r²SCAN predicts that MoV (Fd-3m) has a shear modulus of 64 GPa and a Young's modulus of 176 GPa. GGA-PBEsol predicts that Ru2BaGe2 (I4/mmm) has a shear modulus of 51 GPa and a Young's modulus of 123 GPa. vdW-DF3-opt2 gives Pb2Ta2CS2 (R-3m) an energy above competing phases of 24 meV/atom and a states at Fermi level of 0.32 per eV per atom. r²SCAN gives CdGa2SiN4 (R-3) a computed least direct gap of 2.06 eV. r2SCAN+U predicts that Mn2Mo3O8 (P63mc) has a volume of 11.5 Å³/atom. As measured, it has a volume of 11.50 Å³/atom (diffraction). r2SCAN, with independent particles gives La2AsBr2 (R-3m) a film's extinction coefficient k at 193 nm of 1.53 and a film's refractive index n at 193 nm of 2.18. r²SCAN predicts that Fe2CoRh (P4/mmm) has a magnetic moment of 2.29 μB/atom. DD-r2SCANH with spin-orbit coupling gives AlBeAsTe (P3m1) an excess of the least direct gap over the band gap by DD-r2SCANH of 0.11 eV.